Computed values

When CaMgScGe2 (space group Cmmm) is calculated with DFT-PBEsol, the formation energy from the elements is -0.63 eV/atom. When a 2D form of ordered GeTe$_{0.75}$Se$_{0.25}$ is calculated with HSEsol, the VBM depth below vacuum is 4.63 eV. In experiments on SnO2 (tetragonal, P42/mnm), the formation enthalpy is -580.7 kJ/mol, or -2.006 eV/atom (298 K). We ran DFT (LDA) on SnO2 (space group P3221) and found that its formation energy from the elements is -1.47 eV/atom. We ran DFT-PBE on the (11$\bar{2}$0) face of Sn$_{2}$CGe (space group P3m1) (7.9 Å film) and found that its electron affinity (EA) is 4.09 eV. We ran WC on Bi substituting for Cd (Bi$_\text{Cd}$) (next to 4 Br and 2 S) in CdSbS$_{2}$Br (space group C2/m) (1 in 6) (remark: doubtful: it includes the strain energy of another functional's geometry) and found that its substitution energy is 1.44 eV. When Cd substituting for Mg (Cd$_\text{Mg}$) in S-phase MgCuAl$_{2}$ (1 in 12) is calculated with DFT-r2SCAN, the unit-cell edge length a is 3.982 Å, the b-axis lattice constant is 9.228 Å, the unit-cell edge length c is 7.078 Å, the average distance from the impurity site to the 13 nearest atoms is 2.993 Å and the lattice volume change on a per-atom basis is 0.255 %. When Si-II is calculated with DFT-PBEsol, the unit-cell edge length a is 4.769 Å and the unit-cell edge length c is 2.643 Å. We ran PET-OMat-S (machine-learned potential) on the (010) face of monoclinic Cu$_{2}$SnS$_{3}$ (5.7 Å film) and found that its surface energy per unit area is 0.40 J/m². When RuSi$_{2}$ (space group Fm$\bar{3}$m) is calculated with DFT-PBEsol, the average DOS within approximately ±0.4 eV of the Fermi level is 0.633 states/eV per atom. We ran DFT (LDA) on the (100) face of ordered Hf$_{0.5}$Ti$_{0.5}$O$_{2}$ (space group P$\bar{4}$2$_{1}$m) (7.0 Å film) and found that its VBM depth below vacuum is 7.86 eV. We ran DFT-PBE on Ga$_{4}$AsN$_{3}$ (space group P$\bar{4}$3m) and found that its computed bandgap is 0.00 eV. We ran DFT-r2SCAN on Mn$_{3}$Fe$_{3}$Sb$_{2}$P (space group P$\bar{6}$) and found that its formation energy from the elements is -0.07 eV/atom. We ran DFT-PBEsol on the (100) face of Al$_{3}$As$_{2}$Sb (space group I$\bar{4}$m2) (6.3 Å film) (remark: doubtful: it includes the strain energy of another functional's geometry) and found that its surface energy per unit area is 0.75 J/m². When ordered Al$_{0.5}$Ga$_{1.5}$O$_{3}$ (space group Cm) is calculated with MACE-MPA-0 (machine-learned potential), the mixing enthalpy with respect to C2/m Al$_{2}$O$_{3}$ and C2/m Ga$_{2}$O$_{3}$ is 1.061 meV/atom. Measurements on InSb (F-43m) find a volume of 34.12 Å³/atom (diffraction). We ran SevenNet-l3i5 (machine-learned potential) on InSb and found that its cell volume per atom is 36.7 Å³ per atom. When the (11$\bar{2}$0) face of LiNiOS (space group P3m1) (4.5 Å film) is calculated with BLYP, the electron work function is 4.91 eV.